DFT results

When Ni3SO6 (R3) is calculated with PBE (remark: not the ground state), the largest spin moment on one atom is 1.580 μB.

We ran PBE on LuNi₃Si₇ (#167) and found that its largest spin moment on one atom is 0.000 μB.

We ran HSE06 on RbCuScN₂ (#115) ([100] axis strained uniaxially by +3%) and found that its largest spin moment on one atom is 0.438 μB.

We ran PBEsol on trichromium silicide (#225) and found that its largest spin moment on one atom is 0.688 μB, its Poisson's ratio (Hill average) is 0.322, its longitudinal speed of sound in a polycrystal is 7.224 km/s, its transverse speed of sound in a polycrystal is 3.702 km/s and its elastic Debye temperature is 551.4 K. Measurements on Cr3Si (Pm-3n) find a Poisson's ratio of 0.286 and a Debye temperature of 439 K (film, from parallel-resistor fit to resistivity curve, Bloch-Grüneisen resistivity fit).

We ran PBE on Bi₂TiFeO₆ (#38) ((001) in-plane biaxial strain of -4.5%, no out-of-plane cell relaxation) and found that its largest spin moment on one atom is 3.369 μB, its energy relative to the unstrained cell is 46.33 meV/atom and its mean in-plane stress, positive in tension is -10.96 GPa.

When Bi₂FeAlO₆ (#12) (at 2 GPa) is calculated with AM05 (remark: doubtful), the largest spin moment on one atom is 2.250 μB.

When CaNi₄O₈ (#166) (biaxially strained by -1.2% in the (0001) plane) is calculated with LDA, the largest spin moment on one atom is 1.219 μB.

When SrCr₄O₈ (#166) is calculated with r2SCAN, the largest spin moment on one atom is 2.750 μB.

When TiTaO₄ (#113) (biaxially strained by -1.5% in the (001) plane) is calculated with SCAN, the largest spin moment on one atom is 0.831 μB.

We ran HSE06@PBE on Ba₂LaRuO₆ (#2) ([100] axis strained uniaxially by +1%) and found that its largest spin moment on one atom is 1.990 μB. Experimentally, unstrained Ba2LaRuO6 (P-1) has an ordered moment of 1.96 μB (powder, for Ru, neutron diffraction).

When FeBiGaO₄ (#74) is calculated with PBE+U, the largest spin moment on one atom is 3.750 μB.

When InVSi₂O₆ (#15) is calculated with PBE+U, the largest spin moment on one atom is 1.930 μB.